{"compound": "tin lead silicide (Sn4PbSi3)", "space_group": "#25", "method": "PET-OMat-S (machine-learned potential)", "K_0 [GPa]": 44}
{"compound": "thulium neodymium cobalt carbide (Tm2NdCo11C4)", "space_group": "#191", "method": "PBE", "length of lattice vector a [Å]": 5.030, "unit cell dimension c [Å]": 9.500}
{"compound": "lead zirconium titanium oxide (Pb2ZrTiO6)", "space_group": "#99", "system": "-0.75% uniaxial deformation along [100]", "method": "PBE", "remark": "doubtful", "hole eff. mass (directional harmonic avg.) [m_0]": 0.486}
{"compound": "ScVPSb", "space_group": "P63mc", "method": "SCAN", "remark": "doubtful", "density of states within about 0.2 eV of the Fermi energy [states/eV per atom]": 0.291}
{"compound": "Mo-Pt compound Mo3Pt", "space_group": "#221", "method": "MACE-MPA-0 (machine-learned potential)", "remark": "without LO-TO splitting", "highest phonon wavenumber at q = 0 (without LO–TO splitting) [cm^-1]": 147}
{"compound": "α-Ga4GeO8", "method": "PBE", "remark": "doubtful: it includes the strain energy of another functional's geometry", "E_f [eV per atom]": -1.72}
{"compound": "Ag1 As1 I1 In1", "space_group": "#160", "method": "LDA", "lowest zone-center optical phonon frequency (negative if imaginary) [cm^-1]": 25.71}
{"compound": "indium selenide (InSe)", "system": "free-standing 2D crystal", "method": "WC", "calculated minimum direct band gap [eV]": 2.006}
{"compound": "I1 P1 Pb1 Sr1", "space_group": "#25", "method": "PET-OMAD-S+D3(BJ) (machine-learned potential)", "V/N [Å³ per atom]": 41.3}
{"compound": "1T-SnSSe", "system": "at 3 GPa", "method": "HSE06", "calculated VBM–CBM gap [eV]": 1.04, "experimental value": "SnSSe (alloy, P-3m1): band gap 1.59 eV (nanostructure, diffuse reflectance)"}
{"compound": "gallium vanadium nitride (Ga3V3N8)", "space_group": "#174", "system": "+3% uniaxial deformation along [0001]", "method": "PBEsol", "V/N [Å³ per atom]": 13.0}
{"compound": "Pd-Au-In compound PdAu2In3", "space_group": "#65", "system": "-2% biaxial strain parallel to (100)", "method": "r2SCAN", "maximum distance from In to its first-shell neighbors [Å]": 3.285, "lattice strain Δd/d_0 of the (100) planes [%]": 1.976}
{"compound": "willemite-II Si3N4", "system": "+1.2% uniaxial deformation along [111]", "method": "GFN1-xTB (tight binding)", "V/N [Å³ per atom]": 10.5, "experimental value": "unstrained Si3N4 (P63/m): volume 10.39 Å³/atom (150 K, diffraction)"}
{"compound": "magnesium cadmium mercury selenide (MgCd2HgSe4)", "space_group": "#25", "system": "-1.5% uniaxial deformation along [010]", "method": "PBE", "effective mass of electrons [m_0]": 0.06}
{"compound": "bcc Fe", "space_group": "Im-3m", "system": "started as Fmmm", "method": "PBEsol", "magnetization M [μB per atom]": 2.09, "experimental value": "saturation moment per atom 2.22 μB (ground state)"}
{"compound": "WFe2 Laves phase", "method": "MACE-MPA-0 (machine-learned potential)", "V/N [Å³ per atom]": 12.2}
{"compound": "CaMgCl4", "space_group": "P4/mmm", "method": "GW (G0W0 from PBE)", "calculated minimum direct band gap [eV]": 5.678}
{"compound": "indium gallium phosphide (InGaP2)", "space_group": "#156", "system": "sheared by +5.4% between the [1-100] and [11-20] axes", "method": "r2SCAN", "calculated minimum direct band gap [eV]": 0.824, "experimental value": "unstrained InGaP2 (alloy, F-43m): band gap 1.9 eV (295 K)"}
{"compound": "Ge3 N8 Si2 Sn1", "space_group": "#6", "system": "under biaxial strain of +3.6% in the (001) plane, other dimensions fixed", "method": "PBE", "E_strained − E_unstrained [meV atom⁻¹]": 31.38, "direction-averaged in-plane stress σ_ip (positive for tension) [GPa]": 11.00}
{"compound": "Sr2ZrNbO6", "space_group": "P4/mmm", "method": "PBEsol", "calculated density [g/cm³]": 5.581, "nearest-neighbor distance averaged over all atoms [Å]": 2.193, "length of lattice vector a [Å]": 4.074, "unit cell dimension c [Å]": 8.164, "Nb-site bond length averaged over the 4 nearest neighbours [Å]": 2.017}
{"compound": "strontium titanium tin oxide (Sr2TiSnO6)", "space_group": "#25", "system": "at 5 GPa", "method": "LDA", "remark": "doubtful", "hole eff. mass (directional harmonic avg.) [m_0]": 1.062}
{"compound": "copper zinc hafnium oxide (Cu2ZnHfO4)", "space_group": "#164", "method": "MACE-MPA-0 (machine-learned potential)", "VRH shear modulus G [GPa]": 17.55, "Young's modulus (Voigt–Reuss–Hill average) [GPa]": 50.57, "c11 [GPa]": 183.0, "c12 [GPa]": 90.43, "c13 [GPa]": 120.9, "c33 [GPa]": 299.8}
{"compound": "tantalum tungsten silicide (TaW3Si8)", "space_group": "#12", "system": "+2% uniaxial deformation along [100]", "method": "PET-MAD-S 1.6 (machine-learned potential)", "V/N [Å³ per atom]": 13.7}
{"compound": "Ge1 S1", "system": "free-standing 2D crystal, uniaxial strain ε_yy = +0.8%, y in-plane and ⊥ shortest lattice vector", "method": "HSE06@PBE", "VBM depth below vacuum [eV]": 4.87}